DFT results

ordered Hg₀.₄Zn₀.₆S(11-20) (R3m), film 3.9 angstroms in thickness by HSEsol -> theoretical minimum vertical band gap 2.959 eV
PbFCl (P63/mmc), (11-20) surface, 8.5 Å film by r²SCAN -> theoretical minimum vertical band gap 4.398 eV; vs lab value: bulk PbFCl (P4/nmm): band gap = 5.2 eV (single crystal, reflection spectroscopy)
zinc oxide (ZnO), (10-10)-oriented slab, thickness ~14 Å, Cd replacing the outermost Zn atoms by r²SCAN -> theoretical minimum vertical band gap 0.792 eV
ordered K₀.₅Rb₀.₅Au(110) (Fm-3m), film 8.7 angstroms in thickness by HSE06 -> theoretical minimum vertical band gap 1.194 eV
indium gallium zinc oxide (InGaZnO₄) (R3m) by revPBE+D3(BJ) -> theoretical minimum vertical band gap 1.350 eV; vs lab value: InGaZnO4 (R-3m): band gap = 3.27 eV (powder, optical gap)
GaAlB₂N₄ (P3m1) by optB88-vdW -> theoretical minimum vertical band gap 3.709 eV
alpha-quartz SiO2 (P3221), (0001) surface, 9.1 Å film by PBEsol+D3(BJ) -> theoretical minimum vertical band gap 3.931 eV; vs lab value: bulk SiO2 (P42/mnm): optical gap = 8.75 eV (single crystal, 290 K, optical absorption threshold)
Ca₂F₃Cl(11-20) (R3m), film 7.8 angstroms in thickness by WC -> theoretical minimum vertical band gap 5.533 eV
aluminum oxide (Al₂O₃) (R-3) by LDA -> theoretical minimum vertical band gap 5.531 eV; vs lab value: Al2O3 (R-3c): band gap = 8.8 eV
Cd₅S₃SeTe(11-20) (R3m), film 4.2 angstroms in thickness by PBE -> theoretical minimum vertical band gap 2.052 eV
gallium aluminum indium nitride (Ga₃AlIn₂N₆) (P31m), (10-10) face, film 4.9 angstroms in thickness by HSE06@PBE -> theoretical minimum vertical band gap 1.856 eV
tetradymite-type Sb₂SeTe₂, 2D sheet, layer count 1 by HSE06+D3(BJ) -> theoretical minimum vertical band gap 1.257 eV; vs lab value: bulk Sb2SeTe2 (R-3m): band gap = 0.34 eV (296 K, optical transmission)
potassium indium sulfide (KInS₂) (I-42d), (110) face, film 10.1 angstroms in thickness by HSE06@PBE -> theoretical minimum vertical band gap 3.222 eV
γ-TeO₂(010), film 7.7 angstroms in thickness by HSE03 -> theoretical minimum vertical band gap 4.068 eV; vs lab value: bulk TeO2 (alpha-TeO2 (paratellurite), P41212): smallest direct gap = 3.79 eV (powder, diffuse reflectance spectroscopy)
wurtzite CdS(10-10) (P6₃mc), film 18.2 angstroms in thickness by PBE0@PBE -> theoretical minimum vertical band gap 2.826 eV; vs lab value: bulk CdS (P63mc): band gap = 2.4 eV (295 K)
ordered GeS₀.₅Se₀.₅ (P2₁/m), 2D sheet, 4L by rVV10 -> theoretical minimum vertical band gap 1.176 eV; vs lab value: bulk GeS0.5Se0.5 (alloy, Pnma): smallest direct gap = 1.38 eV (polarised absorption and photoreflectance)
HfSnO4 (P21/c), (001) surface, 8.0 Å film by r²SCAN -> theoretical minimum vertical band gap 2.971 eV
rocksalt BaS(110) (Fm-3m), film 11.4 angstroms in thickness by r²SCAN -> theoretical minimum vertical band gap 1.988 eV; vs lab value: bulk BaS (NaCl structure, Fm-3m): smallest direct gap = 3.94 eV (2 K, at X)
SnSi5 (P3m1), (11-20) surface, 4.0 Å film, hydrogen-capped by HSE06@PBE -> theoretical minimum vertical band gap 2.751 eV
ordered Mg₀.₆Zn₀.₄O(100) (C2/m), film 8.6 angstroms in thickness by HSE06+D4 -> theoretical minimum vertical band gap 0.540 eV
BaCO₃(001) (Pnma), film 8.9 angstroms in thickness by LDA -> theoretical minimum vertical band gap 3.608 eV
lead selenide (PbSe) (Cmcm), 2D sheet, layer count 1 by rev-vdW-DF2 -> theoretical minimum vertical band gap 1.260 eV; vs lab value: bulk PbSe (rocksalt, Fm-3m): smallest direct gap = 0.29 eV (300 K, direct)
akimotoite (MgSiO₃), (10-11) face, film 7.9 angstroms in thickness by PBE0@PBE -> theoretical minimum vertical band gap 5.572 eV; vs lab value: bulk MgSiO3 (enstatite, Pbca): band gap = 8.8 eV (300 K, normal-incidence specular reflectance)
orthorhombic LiInSe₂(010), film 12.8 angstroms in thickness by r2SCAN+rVV10 -> theoretical minimum vertical band gap 2.290 eV; vs lab value: bulk LiInSe2 (Pna21): band gap = 2.83 eV (300 K, UV-vis-NIR transmission)
Ge₃N₄, (0001)-oriented slab, approximately 8 Å thick by RPBE -> theoretical minimum vertical band gap 0.689 eV
α-GeSe (Pnma), 2D sheet, layer count 1 by LDA -> theoretical minimum vertical band gap 1.186 eV; vs lab value: GeSe (Pnma): smallest direct gap = 1.52 eV (nanostructure, 4 layers, diffuse reflectance)
ordered Ge₀.₅Sn₀.₅O₂(001) (P2₁/c), film 10.3 angstroms in thickness by revPBE -> theoretical minimum vertical band gap 0.981 eV
sodium platinum hydride (Na₂PtH₆) (Fm-3m), (110) face, film 5.1 angstroms in thickness by r²SCAN -> theoretical minimum vertical band gap 4.705 eV
HfSn2Se6 (C2/m), sheet, 2 layers by PBE+D3(BJ) -> theoretical minimum vertical band gap 0.654 eV
aluminum chloride (AlCl₃) (C2/m), 2D sheet, 3L by LDA -> theoretical minimum vertical band gap 5.051 eV
CdHgSSe(11-20) (R3m), film 8.5 angstroms in thickness by PBEsol -> theoretical minimum vertical band gap 0.998 eV
GeSi5 (Imm2), (100) surface, 7.7 Å film, hydrogen-capped by WC -> theoretical minimum vertical band gap 1.106 eV